At the DFT-r2SCAN level, Pt3Mg (Cmmm) shows a formation energy per atom of -0.6 eV per atom. In the lab, Pt3Mg (Pm-3m) shows a formation enthalpy of -178 kJ/mol (powder, 298 K, solution calorimetry in tin). At the DFT-HSE06 level, Ca2Mg2Au4AlGa (C222) shows a calculated energy gap of 0.0 eV. According to DFT (LDA), Sr2CaS3 (P-3m1) (remark: doubtful: it includes the strain energy of another functional's geometry) has a formation energy per atom of -2.3 eV per atom. According to DFT-PBEsol, InGaPAs (Pmm2) (remark: without LO-TO splitting) has a highest Γ-point phonon frequency of 319 1/cm. At the HSE06+BSE level, SrPbTi2O6 (Pmm2) (on the lattice of CaPbTi2O6) shows a binding energy E_b of the lowest-energy direct exciton of 0.456 eV and a refractive index at λ = 589 nm from the Bethe–Salpeter equation of 2.339. Measurements on Pb0.5Sr0.5TiO3 (alloy) find a refractive index of 2.27 (film, at 532 nm). At the DFT-HSE06 level, LaMnCoGe2 (I-4m2) shows a calculated energy gap of 0.0 eV. According to optPBE-vdW, CaTiIr2Ge (I-4m2) has a mean atomic volume of 19 Å^3/atom. At the r²SCAN+D3(BJ) level, La2CCl2 (P-3m1) shows a B_0 of 34 GPa. At the HISS level, Sn4Zn2S3Se3 (P3m1) shows a calculated lowest direct band-gap energy E_dir of 1.447 eV and a harmonic average of the effective mass of holes over crystal directions of 0.381 m_e. At the BEEF-vdW level, Sr4Cl3FAt4 (I-42m) (remark: doubtful) shows a harmonic average of the effective mass of holes over crystal directions of 0.956 m_e. According to DFT-PBEsol, CsRbGeBrCl3 (Imm2) (remark: doubtful) has an average ε_∞ of 4.806 and a static refractive index n(0) averaged over directions of 2.192. According to DFT-r2SCAN, Hf3ZrO (Pm-3m) has a formation energy per atom of -1.2 eV per atom. At the DFT-PBEsol level, W2Mo2Te5Se3 (Pm) (remark: doubtful: it includes the strain energy of another functional's geometry) shows a formation energy per atom of -0.3 eV per atom. According to PET-MAD-S 1.6 (machine-learned potential), Ca2ZnNSb (P4/mmm) has a B_0 of 66 GPa. According to DFT-r2SCAN, Pb2Ge3C (Cm) has an average distance from the Pb site to the atoms in its nearest-neighbour shell of 2.375 Å. According to optB88-vdW, TaTiMo3 (I4mm) has a N(E) within ~0.2 eV of E_F of 0.844 states/eV per atom.